First-principles data

HoFeO$_{3}$ [Pnma] by HSEsol -> enthalpy of formation -2.87 eV per atom [observed: formation enthalpy -1364 kJ/mol (298.15 K, solid-state electrochemical cells and DSC)]
orthorhombic LaInO$_{3}$ [Pnma] by DFT-r2SCAN -> calculated band gap E$_{g}$ 3.50 eV
hexagonal CuS by r2SCAN+D4 -> enthalpy of formation -0.28 eV per atom [observed: formation enthalpy -53 kJ/mol, or -0.275 eV/atom (hexagonal)]
α-KNO$_{3}$ [Pnma], on the r2SCAN+D4 structure by DFT-r2SCAN -> ε$_{inf}$ 2.10